Calculated properties

In₅CdLi₆ (space group No. 156)
functional: PBEsol
volume: 18.9 Å³/atom

AgLi₂Sb (space group No. 63)
functional: HSE06@PBE
theoretical band gap: 0.58 eV

Li₆O₂ClBr (space group No. 123), (001) biaxial strain, ε = -1%
functional: HSE06@PBE
theoretical minimum direct energy gap: 6.188 eV

NbTi₇C₄ (space group No. 160)
functional: SevenNet-l3i5 (machine-learned potential)
formation energy per atom: -0.68 eV/atom

Mg2Si (space group Fm-3m)
functional: LDA
theoretical minimum direct energy gap: 1.794 eV
expt.: smallest direct gap = 2.17 eV (roughly, at 77 K, by reflectivity)

CuAu-ordered GaInSb₂, +1.6% axial strain along [100] at fixed cross-section
functional: PET-OMat-S (machine-learned potential)
remark: without LO-TO splitting
ω_max(Γ): 187 cm-1

Ga8P7As (space group R3), -2% biaxial strain in the (0001) plane
functional: HSE06@PBE
theoretical minimum direct energy gap: 0.784 eV

NbTaNa₂O₆ (space group No. 5)
functional: r2SCAN+rVV10
remark: doubtful: it includes the strain energy of another functional's geometry
formation energy per atom: -2.76 eV/atom